compound	symmetry	system	experimental value	method	remark	ionization potential [eV]
InGa2N3	Imm2	(010) surface, 20.0 Å film	-	HSE06@PBE	-	6.61
Sn$_{3}$S$_{4}$Se$_{2}$	Cm, No. 8	isolated sheet, layer count 1	-	DFT (LDA)	doubtful	6.17
(11$\bar{2}$0) PbSiC$_{2}$ surface	P3m1, No. 156	film thickness 3.4 Å	-	PBE+D3(BJ)	-	4.98
(11$\bar{2}$0) MgZn$_{2}$S$_{2}$Se surface	P3m1, No. 156	film thickness 5.9 Å	-	DFT-PBE	-	5.99
(1 1 0) GeSiO$_{4}$ surface	C222$_{1}$, No. 20	film thickness 5.0 Å	-	PBE0@PBE	-	10.21
(1 0 0) Sc$_{5}$AlN$_{6}$ surface	C2/m, No. 12	film thickness 13.2 Å	-	DFT-r2SCAN	-	3.44
akimotoite (MgSiO3)	R-3	(11-20) surface, 7.1 Å film	-	HSE06@PBE	-	7.99
HfSSe	Cm	sheet, 2 layers	-	rev-vdW-DF2	-	5.88
(1 0 0) orthorhombic ytterbium dihydride surface	-	film thickness 11.3 Å	-	r²SCAN+rVV10	4f levels left out	5.76
Mo2Te3S	Cm	sheet, 2 layers	-	HSE06@PBE	doubtful	5.35
(11$\bar{2}$0) Sc$_{3}$AlN$_{4}$ surface	R$\bar{3}$m, No. 166	film thickness 4.6 Å	-	optB88-vdW	-	3.73
beta-GaSe	P63/mmc	sheet, 4 layers	GaSe (P-6m2): ionisation energy 5.4 eV (ultraviolet photoemission in ultrahigh vacuum)	MS2	-	5.44
Cs2PtCl3I3	R3m	(11-20) surface, 16.1 Å film	-	DFT-PBEsol	-	5.74
(1 0 0) α-cristobalite silica surface	-	film thickness 7.6 Å	SiO2 (amorphous): ionisation energy 9.4 eV	optB86b-vdW	-	8.21
r-BN	R3m	sheet, 2 layers	-	rev-vdW-DF2	doubtful	6.04
(11$\bar{2}$0) Mg$_{3}$ZnSe$_{4}$ surface	R$\bar{3}$m, No. 166	film thickness 7.6 Å	-	PBE+D3(BJ)	-	4.99